Computed values

When an Au_Ag center in rhombohedral Ag1 Cs3 K2 Sb2 in R-3m, no. 166 (on 1 of 4 sublattice sites) is calculated with HSE06 hybrid DFT, the calculated largest energy gap near the Fermi level is 1.568 eV and the calculated highest occupied to lowest unoccupied eigenvalue gap is 1.568 eV. When a neutral Li_i center in triclinic O12 V5 in P1, no. 1 (34-atom host supercell) is calculated with r2SCAN meta-GGA (remark: doubtful), the calculated largest energy gap near the Fermi level is 1.492 eV. When a S_Se center (site 3 of 3) in enargite-type Cu3PSe4 (on 1 of 16 sublattice sites) is calculated with HSE06 hybrid DFT, the calculated largest energy gap near the Fermi level is 1.354 eV and the calculated highest occupied to lowest unoccupied eigenvalue gap is 1.354 eV. When Cu3PSe4 (Pmn21) is measured, the optical gap is 1.4 eV (at room temperature, by diffuse reflectance, on a powder). We ran DFT-LDA on tetragonal Bi2 O2 Se1 in I4/mmm, no. 139 and found that its calculated largest energy gap near the Fermi level is 0.212 eV and its calculated highest occupied to lowest unoccupied eigenvalue gap is 0.212 eV. When a neutral Se vacancy (site 4 of 5) in Sn2BiSbSe5 in Cm (36-atom cell) is calculated with HSE06 hybrid DFT (remark: doubtful), the calculated largest energy gap near the Fermi level is 0.287 eV and the calculated highest occupied to lowest unoccupied eigenvalue gap is 0.287 eV. When monoclinic As4 Ga6 P1 Sb1 in Cm, no. 8 is calculated with OFR2, the calculated largest energy gap near the Fermi level is 0.252 eV and the calculated highest occupied to lowest unoccupied eigenvalue gap is 0.252 eV. We ran r2SCAN meta-GGA on a neutral Vac_H center (site 1 of 2) in tetragonal F1 H5 Rb2 Si1 in I4mm, no. 107 (36-atom host supercell) and found that its calculated largest energy gap near the Fermi level is 1.649 eV and its calculated highest occupied to lowest unoccupied eigenvalue gap is 1.338 eV. When Rb substituting for Ba in Ba2LaRuO6 in P-1 (1 in 6) is calculated with HSE06 hybrid DFT (remark: not the ground state), the calculated largest energy gap near the Fermi level is 0.650 eV, the calculated highest occupied to lowest unoccupied eigenvalue gap is 0.482 eV and the total magnetization of the cell is 8 μB.